Calculated properties

Formula, Symmetry, Case, Theory, Remark, Result, lab value
Al2 Co2 Si1, "P-3m1, no. 164", -, HISS, without LO-TO splitting, highest optical phonon frequency at Γ 403 cm-1, -
Ag1 Au1 Pt8, "P2/m, no. 10", -, BEEF-vdW, -, electronic DOS in a window of about ±0.2 eV centered on the Fermi energy 1.516 states/eV per atom, -
MgCdPbZnSe4, I-4, +2% uniaxial strain along [110], PBEsol, -, frequency of the lowest Γ-point optical mode (negative values denote imaginary frequencies) 37.65 cm-1; mean high-frequency relative permittivity 7.223; orientationally averaged refractive index in the long-wavelength limit 2.688, -
Ir6Zn3Zr2Al, Immm, -, r2SCAN, -, electronic DOS in a window of about ±0.4 eV centered on the Fermi energy 0.214 states/eV per atom; highest zone-center phonon frequency of the computed cell 351.5 cm-1; alloy formation enthalpy from the Fm-3m parent compounds Ir2ZnAl and Ir2ZnZr -8.581 meV atom⁻¹, -
BaSnTe2, R-3m, -, PBEsol, -, density 5.801 g/cm3; average nearest-neighbour interatomic distance 3.270 angstrom; a-axis lattice constant 4.668 angstrom; unit-cell parameter c 23.26 angstrom; mean bond length between the Ba site and its 6 nearest neighbours 3.429 angstrom, -
O8 Pb1 Si2 Sn1, "P2/m, no. 10", -, r2SCAN, without LO-TO splitting, highest optical phonon frequency at Γ 887 cm-1, -
ordered InSb0.75As0.25, "P3m1, no. 156", -, LDA, -, electronic DOS in a window of about ±0.2 eV centered on the Fermi energy 0.041 states/eV per atom, -
Cs1 K1 S1, "R-3m, no. 166", -, PET-OMAD-S (machine-learned potential), -, shear modulus (VRH average) 7.33 GPa; modulus of elasticity (Hill average) 19.25 GPa; c11 25.57 GPa; c12 12.27 GPa; c13 13.45 GPa; c33 24.66 GPa, -
Pd2AuCu3, P4/mmm, -, r2SCAN, -, density 12.21 g/cm3; average nearest-neighbour interatomic distance 2.594 angstrom; a-axis lattice constant 3.046 angstrom; unit-cell parameter c 8.804 angstrom; mean bond length between the Au site and its 14 nearest neighbours 2.805 angstrom, -
Mg2 Pd1 Y3, "P4/mmm, no. 123", -, HSE06, -, bulk elastic modulus 53 GPa, -
C1 Nb2, "P-3m1, no. 164", -, MS1, -, electronic DOS in a window of about ±0.2 eV centered on the Fermi energy 0.371 states/eV per atom; mean Fermi speed 3.192 10⁵ m/s, -
AlB2-type ScZn2, -, -, r2SCAN, without LO-TO splitting, highest optical phonon frequency at Γ 225 cm-1, -
Cd1 Pb1 S3 Sn1, "Pmn21, no. 31", -, PET-MAD-S 1.6 (machine-learned potential), -, shear modulus (VRH average) 22.27 GPa; modulus of elasticity (Hill average) 56.60 GPa; highest zone-center phonon frequency of the computed cell 257.5 cm-1; alloy formation enthalpy from the Pmmn parent compounds Pb2SnS3 and Cd2SnS3 -4.482 meV atom⁻¹; Poisson's ratio (Voigt–Reuss–Hill average) 0.271; polycrystalline longitudinal sound velocity 3.408 km s⁻¹, -
Al1 Ga4 In1 Sb6, "P3m1, no. 156", -, HSE06, -, calculated smallest valence-to-conduction band gap at the same k-point 0.483 eV, -
Mo1 P2, "C2/m, no. 12", at p = 3 GPa, LDA, -, V/N 14 Å³/atom, -
Al3 Ga1 N5 Y1, "Imm2, no. 44", constrained to the InGaAl3N5 lattice, HSE06, -, calculated smallest valence-to-conduction band gap at the same k-point 3.288 eV, -
ScBiS, P4/nmm, -, PBEsol, without LO-TO splitting, highest optical phonon frequency at Γ 310 cm-1, -
Pb4SnS3Se2, Imm2, -3% biaxial strain in the (100) plane, LDA, -, calculated E_gap 0.0 eV, -
GaAl2BAs4, P3m1, -, r²SCAN-L, -, formation energy from the elements -0.3 eV atom⁻¹, -
Au2 Pt1 Zn3, "P4/mmm, no. 123", -, r2SCAN, -, frequency of the lowest Γ-point optical mode (negative values denote imaginary frequencies) 45.61 cm-1, -
Gd2 O2 S1, "P-3m1, no. 164", constrained to the Er2O2S lattice, r2SCAN, -, calculated E_gap 3.0 eV, "unstrained Gd2 O2 S1 (P-3m1): optical gap 4.6 eV (roughly, at an unstated temperature)"
AlGeO3, P-31m, -, PBEsol, -, c13 66.79 GPa; c33 201.8 GPa; c44 43.83 GPa; Poisson's ratio (Voigt–Reuss–Hill average) 0.278; polycrystalline longitudinal sound velocity 7.459 km s⁻¹; transverse sound velocity v_t of the polycrystalline aggregate 4.137 km s⁻¹, -
CdGe2SeTe2, P3m1, -, r²SCAN+rVV10, -, density 6.364 g/cm3; average nearest-neighbour interatomic distance 2.809 angstrom; a-axis lattice constant 4.165 angstrom; unit-cell parameter c 10.28 angstrom; mean bond length between the Cd site and its 3 nearest neighbours 2.705 angstrom, -
ordered CdSe0.5Te0.5, "Pmc21, no. 26", -, PET-OMat-S (machine-learned potential), -, V/N 33 Å³/atom, -